{"compound": "Bi4Si3O12", "space_group": "I-43d", "method": "RPBE", "formation energy [eV per atom]": -1.86}
{"compound": "B11 TiAg", "space_group": "P4/nmm", "method": "r2SCAN+D4", "lattice constant a [Å]": 2.888, "lattice constant c [Å]": 8.138, "lab value": "a = 4.11 Å (tP4)"}
{"compound": "L12 CoPt3", "method": "LAK", "isotropic shear modulus [GPa]": 83.0, "isotropic Young's modulus [GPa]": 218, "isotropic Poisson's ratio": 0.312, "elastic constant C11 [GPa]": 268, "elastic constant C12 [GPa]": 156, "elastic constant C13 [GPa]": 156, "lab value": "C11 297 GPa (L12 ordered (Cu3Au type), single crystal, 300 K, inelastic neutron scattering)"}
{"compound": "scheelite-type HfGeO4", "method": "r²SCAN", "lattice constant a [Å]": 4.856, "lattice constant c [Å]": 10.501, "lab value": "a = 4.862 Å (scheelite, X-ray diffraction)"}